DFT results

PBE0 predicts that zincospiroffite (Zn2Te3O8) has a V/N of 15.1 Å^3/atom. Measurements on it find a volume of 14.82 Å³/atom (diffraction).

vdW-DF3-opt2 gives 1T-VSe2 a μ_spin(V) of 0.53 μ_B.

r2SCANh predicts that Cu in No. 225 has a C33 of 189 GPa.

revPBE+D3 predicts that type-I clathrate Au3Ba4Ge20 has a heat of formation of -0.34 eV per atom.

r2SCAN+D3 gives TeCl4 in No. 15 a V/N of 29.7 Å^3/atom. Measurements on it find a volume of 30.23 Å³/atom (diffraction).

PBE0 predicts that zinc-blende BeTe has a bulk modulus B0 of 61 GPa. Experiment gives it a bulk modulus of 66.8 GPa.

r2SCAN+U gives rutile MnF2 in No. 136 a speed of sound for longitudinal waves of 5.86 km s⁻¹, a S-wave velocity VS of 2.76 km s⁻¹ and a Debye temperature TD of 379 K. As measured, it has a longitudinal speed of sound of 5.779 km/s (rutile, 300 K, Hill average of single-crystal constants, pulse ultrasonic), a transverse speed of sound of 2.802 km/s (rutile, 298 K, isotropic Hill average from single-crystal elastic constants, ultrasonic pulse) and a Debye temperature of 392.4 K (rutile, 293 K, from elastic constants, Hill average of single-crystal constants, pulse ultrasonic).

B3LYP predicts that gurimite (V2Ba3O8) (r2SCAN-optimized structure) has a calculated E_gap of 5.68 eV. In the lab, V2Ba3O8 (R-3m) shows a band gap of 3.8 eV (powder, diffuse reflectance).

HSEsol gives fcc Ir in No. 225 a bulk modulus B0 of 424 GPa. When Ir (Fm-3m) is measured, the bulk modulus is 355 GPa (fcc).

vdW-DF2 gives D88 Zr5Si3 a speed of sound for longitudinal waves of 6.12 km s⁻¹, a S-wave velocity VS of 3.55 km s⁻¹ and a Debye temperature TD of 429 K. As measured, it has a Debye temperature of 434 K (calorimetric, low-temperature specific heat).

vdW-DF2 predicts that hexagonal CuS has a V/N of 19.1 Å^3/atom. When CuS (P63/mmc) is measured, the volume is 16.82 Å³/atom (55 K, diffraction).

vdW-DF3-opt2 predicts that L12 Al3Sc has a bulk modulus B0 of 89 GPa. Measurements on it find a bulk modulus of 99 GPa (L1_2, 298 K).